DFT results

BP in R3m | PBEsol | calculated widest band gap in the vicinity of the Fermi level: 0.790 eV | calculated energy gap between occupied and unoccupied states: 0.790 eV [experiment: BP (zinc blende, F-43m): band gap 2.0 eV]
Al3GaN4 in P3m1, (11-20) facet, film thickness 6.3 Å | PBEsol | electron affinity: 3.38 eV
3C-SiC in F-43m, gallium incorporated on the silicon sublattice (Ga_Si), 1 in every 16 substituted | MACE-MPA-0 (machine-learned potential) | ΔE_sub: 1.46 eV
alpha-CsCl in Pm-3m, (110) surface, 8.4 Å film | RPBE | calculated band-gap energy: 4.30 eV [experiment: bulk CsCl (Pm-3m): band gap 8.1 eV]
Ni2PAs in P-6m2, (11-20) facet, film thickness 5.2 Å | rVV10 | calculated band-gap energy: 0.00 eV
Pt2KS3 in R-3m, selenium incorporated on the sulfur sublattice (Se_S), 1 in every 12 substituted | r²SCAN | length of lattice vector a: 7.126 Å | lattice parameter c: 19.21 Å | average distance from the dopant site to its 3 nearest neighbors: 2.470 Å | relative change in volume per atom: 0.793 %
PbLi2GeS4 in I-42m | HSE06@PBE | calculated widest band gap in the vicinity of the Fermi level: 3.022 eV | calculated energy gap between occupied and unoccupied states: 3.022 eV [experiment: band gap 2.41 eV (tetragonal)]
ZnNaAs in P4/nmm, neutral zinc self-interstitial (Zn_i), simulation box of 24 atoms | r²SCAN | largest displacement of a host atom: 0.339 Å
Na2Au in I4/mcm | LDA | DOS within ~0.4 eV of EF: 0.293 states/eV per atom
Sn2RbAsBr2 in P-6m2, tellurium incorporated on the bromine sublattice (Te_Br), 1 in every 8 substituted | r²SCAN (remark: doubtful: the moment doesn't fit the electron count, so bands are partly filled on this k-mesh) | net μ_spin per cell: 0.769 μ_B | maximum local spin moment: 0.079 μ_B
Zr2Ga in I4/mcm, neutral Zr-on-Ga antisite, 24-atom cell | PBEsol | DOS within ~0.4 eV of EF: 0.915 states/eV per atom
SnAuNi2 in Cmcm, (001) facet, film thickness 8.6 Å | vdW-DF-cx | vacuum work function: 4.66 eV
WSSe in Cm, 2D form, 1-layer-thick film | r2SCAN+D3(BJ) | heat of formation: -0.71 eV per atom
In2Ga3AlP6 in P3m1 | HSE06+D4 | calculated widest band gap in the vicinity of the Fermi level: 1.525 eV | calculated energy gap between occupied and unoccupied states: 1.525 eV
Ge4S2SeTe, neutral germanium-site vacancy (V_Ge) (next to 2 S and 1 Te) in a sheet, simulation box of 32 atoms | WC (remark: doubtful) | vacuum work function: 4.63 eV
B2 PtAl in Pm-3m, (110) surface, 19.7 Å film | optB88-vdW | calculated band-gap energy: 0.00 eV [experiment: bulk PtAl (P213): band gap 0 eV (a metal, no gap)]